Calculated properties

willemite-II Si3N4 (I-43d, cubic), +2.4% biaxial strain parallel to (111); GGA-PBEsol; effective mass of electrons: 0.75 m_e; vs experiment: Si3N4 (amorphous): electron mass 0.5 m_e (film, approximate value)
Pb2CGe (P-4m2, tetragonal); GGA-PBEsol (remark: doubtful); Fermi velocity averaged over the Fermi surface: 4.128 10⁵ m/s
ordered In0.5Al0.5P0.5As0.5 (R3m, rhombohedral), -0.5% biaxial strain parallel to (0001); GGA-PBEsol; lowest zone-center optical phonon frequency (negative if imaginary): 65.52 cm^-1
Hg2MgTe3 (Imm2); PET-OMat-S (machine-learned potential); Voigt–Reuss–Hill shear modulus: 13.13 GPa; VRH Young's modulus: 34.70 GPa
ordered W0.5Mo0.5Se2 (P-6m2, hexagonal); rVV10; lowest zone-center optical phonon frequency (negative if imaginary): 22.66 cm^-1
YScInN3 (Imm2, orthorhombic); GGA-PBEsol (remark: doubtful); hole conductivity effective mass (directional harmonic mean): 0.618 m_e
TiMoSe2S2 (P-6m2, hexagonal); r2SCAN+rVV10; near-Fermi-level density of states (DOS, window half-width ≈ 0.2 eV): 0.110 states/eV per atom
TaRuRhCo (Pmmm, orthorhombic), +3% [010] uniaxial strain, lateral dimensions fixed; PET-OMat-S (machine-learned potential) (remark: without LO-TO splitting); highest Γ-point phonon frequency: 205 cm^-1
BiGaAl2Sb4 (P-4m2, tetragonal); PET-OMat-S (machine-learned potential); lowest zone-center optical phonon frequency (negative if imaginary): 16.56 cm^-1
ε-InSe, -2.4% biaxial strain parallel to (0001); HSE06@PBE; theoretical band gap: 1.37 eV; vs experiment: unstrained InSe (P-6m2): band gap 1.31 eV (4 K, near-band-edge photoluminescence peak)
K2CoNiO4 (P-3m1, trigonal); GGA-PBE; max. atomic spin moment ms: 0.766 μB
rock-salt PbTe (Fm-3m); revPBE; aggregate compressional wave velocity VP: 2.928 km s⁻¹; polycrystalline transverse sound velocity: 1.723 km s⁻¹; Debye temperature ΘD from the average sound velocity: 171.9 K; vs experiment: longitudinal speed of sound 2900 m/s (NaCl type), transverse speed of sound 1600 m/s (NaCl type), Debye temperature 176.7 K (rock salt, 0 K, from elastic constants, ultrasonic wave velocity)